crystal & symmetry & case & theory & remark & result & experiment \\
\hline
AlInGa2O6 & Cm & - & DFT (PBE) & - & crystallographic density Dx 5.347 g/cm3; average nearest-neighbor distance 1.882 Å; cell parameter a 11.55 Å; unit-cell parameter b 3.166 Å; c-axis lattice parameter 6.767 Å; lattice angle β of the conventional cell 108.8 deg & - \\
SnGeF8 & C2/m & +1% uniaxial strain along [010] & DFT-LDA & - & calculated bandgap energy 3.3 eV & - \\
orthorhombic Fe2CoPt & Pmmm, #47 & constrained to the Fe2CoNi lattice & DFT (PBE) & - & magnetic moment 1.3 μB/atom & - \\
orthorhombic perovskite BaTiO3 & - & [100] axis strained by +4.5%, remaining dimensions unchanged & hybrid DFT (HSE06) & - & calculated Eg^dir 4.164 eV & unstrained BaTiO3 (tetragonal, P4mm): smallest direct gap = 3.05 eV (single crystal, 298 K, from k^2 extrapolation, optical absorption edge) \\
hexagonal ScAuGe & P63mc, #186 & (11-20)-plane biaxial strain: +3% & PET-OMAD-S (machine-learned potential) & - & E_strained − E_unstrained 13.47 meV per atom; mean in-plane stress σ∥ (positive = tensile) 3.757 GPa & - \\
rhombohedral HfZrS4 & R-3m, #166 & - & DFT (PBEsol) & - & crystallographic density Dx 6.019 g/cm3; average nearest-neighbor distance 2.528 Å; cell parameter a 4.685 Å; c-axis lattice parameter 17.33 Å; mean distance d_avg of the 4 nearest atoms from the S site 2.679 Å & - \\
rhombohedral SnSi4C5 & R3m, #160 & - & DFT (PBE) & - & elastic constant C13 48.35 GPa; elastic constant C33 470.6 GPa; elastic constant C44 129.6 GPa & - \\
trigonal SnGe11 & P3m1, #156 & - & DFT (PBEsol) & - & lowest optical phonon frequency at Γ (imaginary shown as negative) 34.00 cm⁻¹ & - \\
tetragonal BaCaHf2O6 & P4/mmm, #123 & - & DFT (r2SCAN) & - & calculated Eg^dir 4.460 eV & - \\
monoclinic Mg5CdO6 & P2/m, #10 & - & DFT (PBE) & - & harmonic mean of the directional hole effective masses 1.121 m_e & - \\
SrLuAl4Ge4 & P2/m & +0.8% biaxial strain in the (001) plane & PET-MAD-S 1.6 (machine-learned potential) & - & volume per atom 22 Å^3/atom & - \\
orthorhombic LiC & Immm, #71 & - & MACE-MPA-0 (machine-learned potential) & without LO-TO splitting & highest optical phonon frequency at Γ 1764 cm⁻¹ & highest zone-centre phonon = 1872 cm⁻¹ (powder, Raman at room temperature) \\
cubic Hg3As2 & Pn-3m, #224 & - & HSE03 & - & calculated bandgap energy 0.0 eV & - \\
BaSrTi2O6 & Amm2 & +3% biaxial strain in the (001) plane & DFT (r2SCAN) & - & volume per atom 13 Å^3/atom & - \\
trigonal GaAl2N3 & P3m1, #156 & 33% unlike-species pairs, P3m1 ordering & DFT (PBEsol) & - & relative energy E_rel (reference: P63mc ordering) -0.048 meV per atom & - \\
hexagonal BeHfSi & P63/mmc, #194 & - & DFT (PBE) & doubtful: it includes the strain energy of another functional's geometry & ΔHf -0.6 eV per atom & - \\
hexagonal WTi2ReS8 & P-6m2, #187 & (0001)-plane biaxial strain: -0.8% & PBE+D3(BJ) & - & cell parameter a 3.207 Å; c-axis lattice parameter 23.45 Å; crystallographic density Dx 5.741 g/cm3; average nearest-neighbor distance 2.401 Å; shortest Ti nearest-neighbour distance 2.392 Å; maximum distance from Ti to its first-shell neighbors 2.411 Å & - \\
cubic Pt2Co21B6 & Fm-3m, #225 & - & DFT (PBEsol) & - & DOS near EF (about ±0.4 eV) 1.158 states/eV per atom; spin polarization near EF -52.99 %; largest local magnetic moment (spin contribution) 1.715 μ_B & - \\
monoclinic LiAg3Rh2O6 & C2/m, #12 & - & MACE-MPA-0 (machine-learned potential) & - & Voigt–Reuss–Hill shear modulus 36.97 GPa; E_VRH 97.80 GPa; νH 0.323; longitudinal sound velocity vl (polycrystalline) 4.557 km s⁻¹; transverse wave speed cT in a polycrystalline solid 2.332 km s⁻¹; Debye temperature (elastic) 331.9 K & - \\
monoclinic GeSi2N4 & P21/m, #11 & strained +4.5% in shear between [010] and [100] & PBE0@PBE & - & calculated Eg^dir 5.874 eV & - \\
trigonal Ba2LaRu3O9 & P-3m1, #164 & - & revPBE & doubtful: it includes the strain energy of another functional's geometry & ΔHf -1.8 eV per atom & - \\
MgIn2TiS6 & R3 & - & PET-OMat-S (machine-learned potential) & without LO-TO splitting & highest optical phonon frequency at Γ 334 cm⁻¹ & - \\
Bi3SbSeTe5 & Cm & - & DFT (PBE) & - & ΔHf -0.2 eV per atom & - \\
rhombohedral Sc2In3Al2N7 & R3m, #160 & +1% [0001] uniaxial strain & DFT (r2SCAN) & - & volume per atom 11 Å^3/atom & - \\